Q: What does r2SCAN give for B₆Nb₄V (No. 65)?
A: The volume is 10.5 Å³ per atom.

Q: What does r2SCAN give for Mg₅Zn₃ (No. 140)?
A: The volume is 19.3 Å³ per atom.

Q: What does r2SCAN give for Y3Fe4Al2 (P-1)?
A: The volume is 17.9 Å³ per atom.

Q: What does r2SCAN give for Cu₅Ge₂Sr (No. 71)?
A: The volume is 16.1 Å³ per atom.

Q: What does r2SCAN give for Li₂N₂Np (No. 164)?
A: The volume is 11.7 Å³ per atom.

Task: estimate the r²SCAN+rVV10 result for At₅NaRb₄ (No. 166).
Answer: volume 48.5 Å³ per atom

Task: estimate the r2SCAN result for IrTi₂V (No. 40).
Answer: volume 14.9 Å³ per atom

Task: estimate the r²SCAN+rVV10 result for K2LiPSe4 (Fddd).
Answer: volume 29.0 Å³ per atom

Q: What does r²SCAN+U give for MnHfSb2O8 (Cmmm)?
A: The volume is 12.1 Å³ per atom.

Q: What does r2SCAN give for Sc3Cu4Ga2 (C2/m)?
A: The volume is 16.1 Å³ per atom.

Task: estimate the r²SCAN+U result for Br₁₂Cs₄In₃Pu (No. 229).
Answer: volume 39.2 Å³ per atom

Task: estimate the r²SCAN+rVV10 result for C₁₃H₁₂N₄O₄ (No. 4).
Answer: volume 9.2 Å³ per atom

Task: estimate the r²SCAN+U result for FeMg₆O₈V (No. 65).
Answer: volume 9.6 Å³ per atom

Q: What does r2SCAN give for CuP₂PuZn (No. 156)?
A: The volume is 18.1 Å³ per atom.

Q: What does r2SCAN give for CuO₆P₂ (No. 15)?
A: The volume is 11.3 Å³ per atom.

Task: estimate the r2SCAN result for Sr2TaNbO6 (Fm-3m).
Answer: volume 13.2 Å³ per atom

Q: What does r²SCAN+rVV10 give for Cl₆CsRb₂Tl (No. 148)?
A: The volume is 35.5 Å³ per atom.

Q: What does r²SCAN+rVV10 give for Bi₃SbSe₈Tl₄ (No. 166)?
A: The volume is 29.2 Å³ per atom.

Q: What does r2SCAN give for Au₄Pd₄Sn (No. 139)?
A: The volume is 16.7 Å³ per atom.

Q: What does r²SCAN+U give for Nb₃O₂₄P₆Ti (No. 1)?
A: The volume is 14.3 Å³ per atom.

Q: What does r2SCAN give for InNaO₈Se₂ (No. 12)?
A: The volume is 14.2 Å³ per atom.

Q: What does r2SCAN give for Ca4PdAg (C2/c)?
A: The volume is 30.3 Å³ per atom.

Task: estimate the r2SCAN result for CoGa₅Li (No. 123).
Answer: volume 15.1 Å³ per atom

Task: estimate the r2SCAN result for AuBaCuGe₂ (No. 119).
Answer: volume 21.5 Å³ per atom

Q: What does r2SCAN give for Ba₂InIr₂Sn₃ (No. 8)?
A: The volume is 26.8 Å³ per atom.

Task: estimate the r2SCAN result for Ru2TiSn (P4/mmm).
Answer: volume 15.3 Å³ per atom

Task: estimate the r²SCAN+U result for Tl3UF7 (Cm).
Answer: volume 20.4 Å³ per atom

Q: What does r2SCAN give for Na₂O₈P₂Sn (No. 147)?
A: The volume is 13.3 Å³ per atom.

Q: What does r2SCAN give for CaRh6SbAs3 (P-6m2)?
A: The volume is 16.2 Å³ per atom.

Task: estimate the r2SCAN result for In₁₄Ru₅Y₁₆ (No. 10).
Answer: volume 24.7 Å³ per atom

Task: estimate the r2SCAN result for Y2CoCuC (P4/mmm).
Answer: volume 17.5 Å³ per atom

Measurements on LiFe(HPO3)2 (I-42d) find a volume of 11.66 Å³/atom (293 K, diffraction).
Q: What does r²SCAN+U give for LiFe(HPO3)2 (I-42d)?
A: The volume is 11.7 Å³ per atom.